First-principles data

formula  space group  system  functional  remark  result  measured
β-V₂N  -  +0.5% uniaxial deformation along [112̄0]  PBEsol  -  electronic density of states near the Fermi level (within about 0.2 eV) 0.552 states/eV per atom; E_strained − E_unstrained 0.285 meV/atom; σ (uniaxial, tension positive) 1.858 GPa  -
hexagonal Zn₄InMnO₇  P6₃/mmc, No. 194  -  PBE+U  -  net magnetization 0.31 Bohr magnetons per atom  -
cubic Sr₂HfSnO₆  Fm3̄m, No. 225  in the Sr₂HfGeO₆ lattice  r2SCAN  -  calculated electronic band gap 5.86 eV  -
GaAlN2  Cm  -  vdW-DF-cx  doubtful: it includes the strain energy of another functional's geometry  formation energy -1.08 eV atom⁻¹  -
rhombohedral ZnSiN₂  R3m, No. 160  -  PBE  -  calculated electronic band gap 0.59 eV  -
monoclinic Ti₇NbN₈  C2/m, No. 12  -  PET-OMAD-S (machine-learned potential)  -  bulk modulus K 277 GPa  -
rhombohedral Zn₆HgTe₇  R3m, No. 160  -  LDA  -  mean atomic volume 28.7 Å³ per atom  -
orthorhombic WMo₃N₂  Imm2, No. 44  -  PET-OMat-S (machine-learned potential)  -  mean atomic volume 12.3 Å³ per atom  -
orthorhombic TaSiCSn  Pmn2₁, No. 31  -  PBEsol  -  crystal density 9.193 g/cm³; mean nearest-neighbour distance 2.199 Å; a-axis lattice constant 3.104 Å; cell parameter along the b axis 9.137 Å; c lattice constant 4.327 Å; average distance from the Ta site to its first coordination shell 2.874 Å  -
high cristobalite (SiO₂)  -  -  r2SCAN  -  electron effective mass 0.60 m_0  SiO2 (amorphous): electron mass = 0.5 m_e (film, tunnelling effective mass, thermally grown thin oxide, Fowler-Nordheim tunnelling)
orthorhombic SrCaTi₂O₆  Cmmm, No. 65  +2% isotropic strain within the (001) plane  r2SCAN  doubtful  E_strained − E_unstrained 9.188 meV/atom  -
orthorhombic In₂AlGaP₃As  Pmm2, No. 25  P = 3 GPa  r2SCAN  without LO-TO splitting  highest-frequency Γ mode without LO–TO splitting 418 cm^-1  -
tetragonal Pb₂HfSnO₆  P4/mmm, No. 123  P = 10 GPa  PBE  -  calculated direct band gap 2.471 eV  -
tetragonal NaLaZr₂O₆  I4̄2m, No. 121  -  BLYP  -  directional harmonic mean hole mass ⟨1/m_h*⟩⁻¹ 1.335 m_0  -
orthorhombic Cd₃ZnS₄  Cmmm, No. 65  -  PBE  doubtful: it includes the strain energy of another functional's geometry  formation energy -0.47 eV atom⁻¹  -
orthorhombic MgCd₂SSe₂  Imm2, No. 44  -2.4% isotropic strain within the (001) plane  PET-OMAD-S (machine-learned potential)  without LO-TO splitting  highest-frequency Γ mode without LO–TO splitting 334 cm^-1  -
alpha-Al₂O₃  R3̄c, No. 167  -1.2% isotropic strain within the (0001) plane  LDA  -  mean atomic volume 8.3 Å³ per atom  unstrained Al2O3 (R-3c): volume = 8.50 Å³/atom (diffraction)
Ti2TaCo3  Cm  -1.6% uniaxial strain along [001]  r2SCAN  -  longest Co–X distance (X = first-shell neighbor) 2.930 Å; mean transverse strain ε_trans 0.688 %  -
HgBrI  P-4m2  -  GW (G0W0 from PBE)  -  calculated direct band gap 1.663 eV  HgBrI (alloy, Cmc21): band gap = 2.7 eV (approximate absorption edge from UV-vis diffuse reflectance)
hexagonal CrN  P6̄m2, No. 187  +1.2% isotropic strain within the (112̄0) plane  PET-OMAD-S (machine-learned potential)  -  E_strained − E_unstrained 5.279 meV/atom; half-trace of the in-plane stress tensor (compression negative) 8.476 GPa  -
rhombohedral K₄ZnBiAs  R3m, No. 160  -  LDA  -  formation energy -0.41 eV atom⁻¹  -
tetragonal Mg₃Sn₂O₅  I4/mmm, No. 139  -  PBEsol  -  formation energy -1.89 eV atom⁻¹  -
tetragonal Ba₂AlTaO₆  P4/mmm, No. 123  -  PBEsol  -  formation energy -3.11 eV atom⁻¹  -
RbCaBr2I  Pmma  -1.2% uniaxial strain along [001]  PBE  -  longest Rb–X distance (X = first-shell neighbor) 4.259 Å; mean transverse strain ε_trans 0.380 %  -